BrH3Yb2 (P-3m1); r2SCAN; lowest q = 0 optical phonon frequency ν_opt (minus sign if imaginary): 80.14 cm⁻¹
S3Se2TeTi3 (P3m1), in the Mo3S3Se2Te lattice; HSE06+D3(BJ); calculated band gap E_g: 0.0 eV
BaSiF6 (Fm-3m); r2SCAN; mean atomic volume: 20 A^3/atom; vs experiment: BaSiF6 (R-3m): volume = 13.08 Å³/atom (diffraction)
Hg3ZnS2Se2 (Cmm2); MS2 (remark: doubtful: the gap is so narrow that the bands may be crossed or inverted); calculated minimum direct band gap: 0.027 eV
FeN (iron nitride) (I4/mmm); r2SCAN; DOS near E_F (about ±0.4 eV): 0.769 states/eV per atom; Voigt–Reuss–Hill shear modulus: 76.67 GPa; Young's modulus (Voigt–Reuss–Hill average): 203.5 GPa; largest single-site spin moment (m_max): 3.265 Bohr magnetons; ν_VRH: 0.328; polycrystalline longitudinal sound velocity: 6.784 km s⁻¹
V2Pd3 intermetallic (I4/mmm), uniaxial [110] strain of -1.5%; PBEsol; mean atomic volume: 14 A^3/atom
Hf2PtSe3Te3 (Cm), uniaxial [100] strain of +0.8%; rev-vdW-DF2; mean atomic volume: 26 A^3/atom
SnB2VO6 (R-3), -2.4% uniaxial strain along [0001]; HSE06; largest single-site spin moment (m_max): 1.000 Bohr magnetons; energy difference ΔE with respect to the unstrained lattice: 1.979 meV/atom; uniaxial stress σ (positive in tension): -2.153 GPa
Ni2AgSn intermetallic (Ama2), at p = 6 GPa; r2SCAN; DOS near E_F (about ±0.2 eV): 0.582 states/eV per atom
Mn2Co21B6 (manganese cobalt boride) (Fm-3m), at p = 3 GPa; r2SCAN; calculated band gap E_g: 0.0 eV
ZnTiO3 (zinc titanium oxide) (Pnma); PBEsol; hole conductivity effective mass (directional harmonic mean): 0.755 m_0; optical transition energy (median): 4.889 eV
PbMg2Cl6 (lead magnesium chloride) (P-31m); PET-OMAD-S (machine-learned potential); mean atomic volume: 25 A^3/atom